Computed values

Sc2SiGeTe6 (space group R3) | r2SCAN+D3(BJ) (remark: without LO-TO splitting) | highest phonon wavenumber at q = 0 (without LO–TO splitting) 418 cm-1
SnSTe (space group #186), +1% [1-100] uniaxial strain | r2SCAN+D3(BJ) (remark: without LO-TO splitting) | highest phonon wavenumber at q = 0 (without LO–TO splitting) 286 cm-1
CGe₂Si₅ (space group #25) | GFN1-xTB (tight binding) (remark: without LO-TO splitting) | highest phonon wavenumber at q = 0 (without LO–TO splitting) 501 cm-1
Fe₂GaC (space group #12) | PET-OMat-S (machine-learned potential) (remark: not the ground state; without LO-TO splitting) | highest phonon wavenumber at q = 0 (without LO–TO splitting) 644 cm-1
MoGe (space group #198) | GGA-PBEsol (remark: without LO-TO splitting) | highest phonon wavenumber at q = 0 (without LO–TO splitting) 307 cm-1
WIr₃ (space group #221) | GGA-PBEsol (remark: without LO-TO splitting) | highest phonon wavenumber at q = 0 (without LO–TO splitting) 169 cm-1
Ge₂Sn₂S₃Te (space group #38) | r2SCAN+rVV10 (remark: without LO-TO splitting) | highest phonon wavenumber at q = 0 (without LO–TO splitting) 298 cm-1
PdNiTe₄ (space group #10), [001]–[010] shear strain: +2.25% | r2SCAN+D3(BJ) (remark: without LO-TO splitting) | highest phonon wavenumber at q = 0 (without LO–TO splitting) 219 cm-1
BiGaF6 (space group R-3), +1% biaxial strain in the (11-20) plane | PBE0+SOC (remark: without LO-TO splitting) | highest phonon wavenumber at q = 0 (without LO–TO splitting) 603 cm-1
KIF₂ (space group #194) | GGA-PBEsol (remark: without LO-TO splitting) | highest phonon wavenumber at q = 0 (without LO–TO splitting) 468 cm-1
Pt₄Pd (space group #166) | PET-OMAD-S (machine-learned potential) (remark: without LO-TO splitting) | highest phonon wavenumber at q = 0 (without LO–TO splitting) 205 cm-1
CuPSe (space group Pmn21) | r2SCAN meta-GGA (remark: without LO-TO splitting) | highest phonon wavenumber at q = 0 (without LO–TO splitting) 394 cm-1
Fe3PbGe2 (space group P-6m2), on the lattice of Fe3Sn2Pb | r2SCAN meta-GGA (remark: without LO-TO splitting) | highest phonon wavenumber at q = 0 (without LO–TO splitting) 193 cm-1
Sc₅Nb₂O₁₂ (space group #12), (100) in-plane biaxial strain of -1.5%, no out-of-plane cell relaxation | PET-MAD-S 1.6 (machine-learned potential) (remark: without LO-TO splitting) | highest phonon wavenumber at q = 0 (without LO–TO splitting) 805 cm-1
theta-Al2O3 (space group C2/m), +0.8% uniaxial strain along [100] | GGA-PBEsol (remark: without LO-TO splitting) | highest phonon wavenumber at q = 0 (without LO–TO splitting) 820 cm-1 [observed: unstrained Al2O3 (corundum, R-3c): highest zone-centre phonon 751 cm⁻¹ (ceramic, Raman backscattering)]
In2Ga2AlAs5 (space group R3m) | r2SCAN meta-GGA (remark: without LO-TO splitting) | highest phonon wavenumber at q = 0 (without LO–TO splitting) 365 cm-1
ZnO (space group #186), +0.5% (11-20) biaxial strain | GGA-PBEsol (remark: without LO-TO splitting) | highest phonon wavenumber at q = 0 (without LO–TO splitting) 539 cm-1
RbIF₆ (space group #148), at the lattice parameters of CsIF₆ | r2SCAN+D3(BJ)-ATM (remark: without LO-TO splitting) | highest phonon wavenumber at q = 0 (without LO–TO splitting) 562 cm-1
Sr2Pb (space group Fm-3m) | PET-OMAD-S (machine-learned potential) (remark: without LO-TO splitting) | highest phonon wavenumber at q = 0 (without LO–TO splitting) 104 cm-1
SC16 GaAs (space group Pa-3), +3% uniaxial strain along [001] | GFN1-xTB (tight binding) (remark: without LO-TO splitting) | highest phonon wavenumber at q = 0 (without LO–TO splitting) 226 cm-1 [observed: unstrained GaAs (F-43m): highest zone-centre phonon 268.2 cm⁻¹ (far-infrared ellipsometry)]
Na₂PtSe₂ (space group #36), +2.4% [010] uniaxial strain | GGA-PBEsol (remark: without LO-TO splitting) | highest phonon wavenumber at q = 0 (without LO–TO splitting) 227 cm-1
Rb₄HCl₃ (space group #65), under an applied pressure of 4 GPa | r2SCAN meta-GGA (remark: without LO-TO splitting) | highest phonon wavenumber at q = 0 (without LO–TO splitting) 625 cm-1
Ga2Al2AsSb3 (space group P3m1), -1% biaxial strain in the (11-20) plane | PET-MAD-S 1.6 (machine-learned potential) (remark: without LO-TO splitting) | highest phonon wavenumber at q = 0 (without LO–TO splitting) 339 cm-1
Y₄HfZrN₆ (space group #12) | GGA-PBEsol (remark: without LO-TO splitting) | highest phonon wavenumber at q = 0 (without LO–TO splitting) 569 cm-1